rVV10 run on AsOF in Pna21, +1% uniaxial strain along [001] (remark: doubtful: it relaxed to a cell whose proportions differ from the given one's by over 8%) finished: lowest optical phonon at the zone centre (negative if imaginary) = 55.11 cm⁻¹
optB86b-vdW run on SnGe in Cm finished: volume = 28.1 Å³/atom
PBEsol run on Ir-Au compound Ir3Au in R-3m, -1% biaxial strain in the (0001) plane finished: density of states within about 0.2 eV of the Fermi level = 0.896 states/eV per atom, mean Fermi velocity = 5.329 10⁵ m/s, energy relative to the unstrained cell = 6.230 meV/atom, mean in-plane stress, positive in tension = -6.979 GPa
PBEsol run on Zr-Pd-Ag compound Zr4PdAg3 in P4/mmm finished: bulk modulus = 122 GPa
HSE06 run on Mg3Te2Cl2 in I213 finished: formation energy = -1.33 eV/atom
TM run on YFe2S3 in P-3m1 (remark: not the ground state) finished: magnetic moment = 1.15 μB/atom
PBEsol run on Co-Ni-Ag-Ir compound CoNiAgIr in Pmm2, -0.5% uniaxial strain along [010] finished: density of states within about 0.2 eV of the Fermi level = 1.399 states/eV per atom, mean Fermi velocity = 2.060 10⁵ m/s, spin polarisation near the Fermi level = -36.58 %, largest spin moment on one atom = 1.641 μB, energy relative to the unstrained cell = 0.345 meV/atom, uniaxial stress, positive in tension = -1.344 GPa
PBEsol run on zinc-blende GaN, +0.75% uniaxial strain along [111] finished: volume = 11.4 Å³/atom [expt.: unstrained GaN (P63mc): volume = 11.52 Å³/atom (diffraction)]
PBEsol run on rubidium lithium iridium bromide (Rb2LiIrBr6) in P-3m1, +1.2% biaxial strain in the (11-20) plane finished: static dielectric constant = 8.4
r2SCAN+rVV10 run on ordered TiS0.5Se1.5 in P-1 finished: formation energy = -1.37 eV/atom
LDA (VWN) run on rhodium boride (Rh2B3) in P6_3/mmc finished: computed band gap = 0.00 eV
HSE06+D3(BJ) run on SbSeBr in P6_3mc, on the lattice of SbSeCl finished: computed band gap = 1.09 eV [expt.: unstrained SbSeBr (SbSI type, Pnma): band gap = 1.84 eV]
HSE06 run on Mg-Pd-Cu compound Mg3Pd2Cu in P4/mmm finished: computed band gap = 0.00 eV
MS2 run on barium platinum selenide (BaPtSe6) in P-1 (remark: doubtful) finished: electron effective mass = 0.50 m_e
r2SCAN+rVV10 run on Ta-Au-Al compound TaAuAl in P-62m finished: volume = 16.7 Å³/atom
HSE12+SOC run on WV3N4 in Cmm2 finished: density of states within about 0.2 eV of the Fermi level = 0.157 states/eV per atom
PBEsol run on Sr2SiO4 in I4/mmm finished: elastic Debye temperature = 575.9 K
r2SCAN+D3(BJ) run on ordered Sr0.5Ca0.5S3 in P-4 finished: volume = 21.0 Å³/atom
PBEsol run on cesium silver tin chloride (CsAgSnCl6) in P312, +6.75% shear strain between [11-20] and [1-100] finished: lowest optical phonon at the zone centre (negative if imaginary) = 21.58 cm⁻¹, mean electronic relative permittivity = 2.865, long-wavelength refractive index (mean over directions) = 1.692
HSE06 run on Ti-Ru-Ni compound TiRu2Ni in P4/mmm finished: bulk modulus = 260 GPa
r2SCAN run on wolframite-type MgWO4 in P2/c, +1.12% shear strain between [100] and [010] finished: computed band gap = 3.80 eV [expt.: unstrained MgWO4 (wolframite, P2/c): band gap = 4.06 eV (direct, optical absorption)]
PBEsol run on zinc-blende BN, +2% uniaxial strain along [001], other dimensions held (remark: without LO-TO splitting) finished: highest zone-center phonon = 1026 cm-1 [expt.: unstrained BN (zinc blende (cubic), F-43m): highest zone-centre phonon = 1056 cm⁻¹ (Raman scattering)]
r2SCAN run on Ti in P6/mmm, -1.2% uniaxial strain along [1-100] finished: mean transverse strain = 0.291 %
HSE06 run on MgCd2Se3 in Cmc21, +1% biaxial strain in the (001) plane (remark: without LO-TO splitting) finished: highest zone-center phonon = 272 cm-1